Mo₂W₂SeTe₇ (P3m1) by LDA => mean electron mass 0.55 m_e
cubic cadmium sulphide (F4̄3m) by WC => calculated band gap 1.0 eV; vs observed: band gap = 2.42 eV (sphalerite, 298 K)
SiGe (R3̄m), +2% biaxial strain in the (0001) plane, other dimensions held by PBE => mean distance to the nearest neighbour 2.446 Å, shortest distance from Si to its first shell of neighbours 2.446 Å, longest distance from Si to its first shell of neighbours 2.449 Å
lutetium tantalate (LuTaO₄) (I4̄m2) by MACE-MPA-0+D3(BJ) (machine-learned potential) => lowest optical phonon at the zone centre (negative if imaginary) 67.55 cm⁻¹
intermetallic Co₂Mn (I4/mcm) by PBE => net moment 0.9 μB/atom
PbSiP₂ (P3m1), at 8 GPa by LDA => lowest optical phonon at the zone centre (negative if imaginary) -31.59 cm⁻¹
silver gold oxide (AgAuO) (P4/mmm) by SevenNet-0 (machine-learned potential) => elastic constant C11 90.82 GPa, elastic constant C12 90.68 GPa, elastic constant C13 -7.41 GPa, elastic constant C33 253.8 GPa, elastic constant C44 5.59 GPa
RuTa₂CN₂ (Cm) by LDA => calculated band gap 0.0 eV
Ta6Co7 (R-3m), +6.75% shear strain between [11-20] and [1-100] by PBEsol => density of states within about 0.4 eV of the Fermi level 1.119 states/eV per atom, energy relative to the unstrained cell 24.52 meV/atom, shear stress 8.790 GPa
MnCoPt3Ni3 (P-4m2) by revPBE => volume 13 Å³/atom
tantalum tungsten oxide (TaWO₄) (P4̄2₁m), +3% uniaxial strain along [100], other dimensions held by r2SCAN => density of states within about 0.4 eV of the Fermi level 0.350 states/eV per atom, energy relative to the unstrained cell 12.15 meV/atom, uniaxial stress, positive in tension 11.55 GPa
MnPTe3 (C2/m) by r2SCAN+rVV10 (remark: doubtful: it includes the strain energy of another functional's geometry) => energy of formation -0.1 eV/atom
barium tin oxide (BaSnO₃) (I4/m) by SCAN => calculated smallest direct gap 2.090 eV; vs observed: BaSnO3 (cubic perovskite, Pm-3m): smallest direct gap = 3.57 eV (single crystal, 300 K, STEM-EELS)
HfSnSi₂S₈ (Pmmm) by PBE => energy of formation -0.5 eV/atom
intermetallic Ta₂IrCo₅ (Amm2), -3.6% biaxial strain in the (010) plane, other dimensions held by PBEsol => density of states within about 0.2 eV of the Fermi level 0.835 states/eV per atom, energy relative to the unstrained cell 73.69 meV/atom, mean in-plane stress, positive in tension -29.20 GPa
Ba3PbS4 (Pm-3m) by optB88-vdW => hole mass (harmonic mean over directions) 0.249 m_e
CoAl3 (P4/mmm) by PBEsol => density of states within about 0.2 eV of the Fermi level 0.446 states/eV per atom
rocksalt nickel(II) oxide by PBEsol (remark: not the ground state) => bulk modulus 178 GPa; vs observed: bulk modulus = 199 GPa (halite, static compression)
gallium aluminum nitride (Ga₂AlN₃) (Immm) by PET-MAD-S 1.6 (machine-learned potential) => volume 9 Å³/atom
Ti₃TaSi₃Ge (Pm) by PET-OMAD-S (machine-learned potential) => shear modulus (Hill average) 94.33 GPa, Young's modulus (Hill average) 234.4 GPa, Poisson's ratio (Hill average) 0.243, longitudinal speed of sound in a polycrystal 6.423 km/s, transverse speed of sound in a polycrystal 3.744 km/s, elastic Debye temperature 503.0 K
LiCuCo2O4 (C2/m) by PBEsol => volume 10 Å³/atom
C11b tungsten disilicide, -1.2% biaxial strain in the (001) plane by PBEsol => density of states within about 0.2 eV of the Fermi level 0.088 states/eV per atom, energy relative to the unstrained cell 6.644 meV/atom, mean in-plane stress, positive in tension -6.706 GPa
barium indium tantalate (Ba₂InTaO₆) (P4/mmm), -1.5% biaxial strain in the (110) plane, other dimensions held by PBEsol => energy relative to the unstrained cell 7.210 meV/atom, mean in-plane stress, positive in tension -5.648 GPa
intermetallic TiMnGa₂ (Cmmm), +2.25% biaxial strain in the (001) plane by PBE => calculated band gap 0.0 eV
BST50 (BaSrTi₂O₆) (P4/mmm), -0.75% uniaxial strain along [001] by PET-OMat-S (machine-learned potential) => energy relative to the unstrained cell 0.551 meV/atom, uniaxial stress, positive in tension -1.862 GPa
Nb₃Zr₂C₂N₃ (R3m), at 12 GPa by r2SCAN => density of states within about 0.2 eV of the Fermi level 0.314 states/eV per atom
cadmium indium selenide (CdIn₂Se₄) (P4̄2m), +0.5% biaxial strain in the (001) plane by LDA => hole mass (harmonic mean over directions) 0.736 m_e
CoFe (R-3m) by PBEsol => density 8.810 g/cm³, mean distance to the nearest neighbour 2.475 Å, lattice constant a 2.490 Å, lattice constant c 12.09 Å, mean distance from the Co site to its 12 nearest neighbours 2.482 Å; vs observed: CoFe (phase not stated): density = 8031 kg/m³, or 8.031 g/cm³
hafnium titanium sulfide (HfTiS₄) (Pc) by PBE => energy of formation -1.3 eV/atom
FeGa3 (P42/mnm), on the lattice of OsGa3 by PBEsol => mean electron mass 1.54 m_e
niobium tungsten sulfide (NbW₃S₈) (Imm2) by rev-vdW-DF2 => density of states within about 0.4 eV of the Fermi level 0.278 states/eV per atom
gallium aluminum oxide (GaAlO₃) (R32) by r2SCAN => calculated band gap 4.5 eV; vs observed: GaAlO3 (alloy, R-3c): band gap = 6.45 eV (film, XPS energy-loss onset)